{"compound": "NbMoSe3S", "space_group": "P3m1", "method": "rev-vdW-DF2", "volume [Å³ per atom]": 21}
{"compound": "distrontium nitride (Sr2N)", "space_group": "R-3m", "system": "+0.5% axial strain in the [0001] direction", "method": "PBE", "volume [Å³ per atom]": 31}
{"compound": "ordered ScGe0.5Si0.5", "space_group": "Amm2", "system": "(001)-plane biaxial strain: +0.5%", "method": "PBEsol", "volume [Å³ per atom]": 18}
{"compound": "tantalum ruthenium nitride TaRuN2", "space_group": "P-3m1", "method": "PBE", "volume [Å³ per atom]": 10}
{"compound": "double perovskite Ba2CoReO6", "method": "PBE", "volume [Å³ per atom]": 13}
{"compound": "indium gallium arsenide In2GaAs3", "space_group": "Imm2", "system": "(001)-plane biaxial strain: +2%", "method": "PBE+D3(BJ)", "volume [Å³ per atom]": 27}
{"compound": "hafnium zirconium aluminum nitride HfZr3AlN3", "space_group": "P-6m2", "method": "optB88-vdW", "volume [Å³ per atom]": 14}
{"compound": "hafnium tin sulfide HfSnS4", "space_group": "P-3m1", "method": "LDA", "volume [Å³ per atom]": 21}
{"compound": "ordered BaHf0.75Zr0.25S3", "space_group": "P-1", "system": "-3% axial strain in the [001] direction", "method": "PET-OMat-S+D3(BJ) (machine-learned potential)", "volume [Å³ per atom]": 24}
{"compound": "lutetium lanthanum ruthenium germanide LuLaRu6Ge4", "space_group": "P6/mmm", "system": "under 3 GPa pressure", "method": "PBE", "volume [Å³ per atom]": 17}
{"compound": "orthorhombic zinc germanium dinitride", "system": "(001)-plane biaxial strain: +3%", "method": "LDA", "volume [Å³ per atom]": 12, "measured": "unstrained ZnGeN2 (Pna21): volume 11.40 Å³/atom (diffraction)"}
{"compound": "Y2PCl3", "space_group": "P4/mmm", "system": "+1.5% biaxial strain in the (100) plane", "method": "PBEsol", "volume [Å³ per atom]": 27}
{"compound": "wurtzite boron nitride", "system": "+3% axial strain in the [11-20] direction", "method": "non-SCC DFTB (tight binding)", "volume [Å³ per atom]": 7, "measured": "unstrained BN (F-43m): volume 5.91 Å³/atom (diffraction)"}
{"compound": "Bi2FeAlO6", "space_group": "P4/mmm", "method": "MACE-MPA-0 (machine-learned potential)", "volume [Å³ per atom]": 12}
{"compound": "ordered GaP0.75As0.25", "space_group": "P-4m2", "system": "(001)-plane biaxial strain: -1.6%", "method": "SevenNet-l3i5 (machine-learned potential)", "volume [Å³ per atom]": 21}
{"compound": "2H-carborundum", "method": "LDA", "volume [Å³ per atom]": 10, "measured": "volume 10.34 Å³/atom (diffraction)"}
{"compound": "Ti5Ga4", "space_group": "P63/mcm", "system": "+1% uniaxial strain along [0001]", "method": "PBEsol", "volume [Å³ per atom]": 16, "measured": "unstrained Ti5Ga4 (P63/mcm): volume 16.21 Å³/atom (diffraction)"}
{"compound": "Nb4AsP3", "space_group": "P1", "method": "PBE", "volume [Å³ per atom]": 16}
{"compound": "ordered Mg0.5Zn0.5O", "space_group": "Cm", "system": "+1.5% axial strain in the [010] direction", "method": "PBE", "volume [Å³ per atom]": 12}
{"compound": "InGa2N2Sb", "space_group": "P3m1", "method": "PBE", "volume [Å³ per atom]": 18}
{"compound": "KNO3", "space_group": "Pmmn", "system": "started as P21/m", "method": "LDA", "volume [Å³ per atom]": 12, "measured": "KNO3 (R3m): volume 15.53 Å³/atom (298 K, diffraction)"}
{"compound": "NbNO5", "space_group": "P4/nmm", "method": "MACE-MPA-0 (machine-learned potential)", "volume [Å³ per atom]": 11}
{"compound": "titanium orthosilicate (TiSiO4)", "space_group": "Cmmm", "method": "PBEsol+U", "volume [Å³ per atom]": 9}
{"compound": "intermetallic TaWMo2", "space_group": "P2/m", "system": "(001)-plane biaxial strain: +2%", "method": "RPBE", "volume [Å³ per atom]": 17}
{"compound": "HfZr2TiO8", "space_group": "P-4m2", "method": "PBEsol", "volume [Å³ per atom]": 11}
{"compound": "HgZrTa2O8", "space_group": "Cm", "method": "PBE", "volume [Å³ per atom]": 14}
{"compound": "ordered Zn0.75Hg0.25Se", "space_group": "R3m", "method": "PBEsol", "volume [Å³ per atom]": 24}
{"compound": "Al5BN3As3", "space_group": "Cm", "system": "under 3 GPa pressure", "method": "r2SCAN", "volume [Å³ per atom]": 14}
{"compound": "In3PAsSb", "space_group": "P3m1", "method": "PET-OMat-S (machine-learned potential)", "volume [Å³ per atom]": 31}
{"compound": "Cd2Zn3S5", "space_group": "R3m", "method": "Stillinger-Weber (force field)", "volume [Å³ per atom]": 22}
{"compound": "ordered Ge0.125Si0.875", "space_group": "Amm2", "system": "-0.5% axial strain in the [001] direction", "method": "PBEsol", "volume [Å³ per atom]": 20}
{"compound": "AuTe2I", "space_group": "Pmma", "system": "-0.8% axial strain in the [010] direction", "method": "PBEsol", "volume [Å³ per atom]": 30, "measured": "unstrained AuTe2I (Pmma): volume 30.24 Å³/atom (diffraction)"}